DFT results

Q: What does mBJ give for Ge3SiO8 (R-3)?
A: The harmonic mean of the directional hole effective masses is 1.545 m_e.

Task: estimate the GFN1-xTB (tight binding) result for alpha-Si3N4 (P31c) (+3% biaxial strain in the (0001) plane, other dimensions held).
Answer: CBM effective mass 0.82 m_e
Experiment gives Si3N4 (amorphous) an electron mass of 0.5 m_e (film, approximate value).

Q: What does PBE give for cubic indium nitride (uniaxial ε_[110] = +3%, ε⊥ = 0)?
A: The E_strain is 9.110 meV/atom and the uniaxial stress (tension positive) is 5.822 GPa.

Q: What does r2SCAN give for GaAlBi2 intermetallic (P3m1)?
A: The V/N is 32.2 Å^3/atom.

Q: What does PBE give for YLuAl2O6 (P-3m1)?
A: The unit cell dimension a is 3.440 Å, the lattice constant c is 11.52 Å, the D_calc is 5.820 g cm⁻³ and the average nearest-neighbour interatomic distance is 1.944 Å.

Q: What does WC give for BST50 (Imm2)?
A: The calculated Eg is 2.01 eV.
In experiments on BaSrTi2O6 (alloy, Pm-3m), the band gap is 3.46 eV (film, optical absorption edge).

Task: estimate the HSE06@PBE result for Hf2N2O (P2/c).
Answer: calculated Eg 3.30 eV

Q: What does LDA give for Ca4Bi2O (I4/mmm)?
A: The incompressibility is 53 GPa.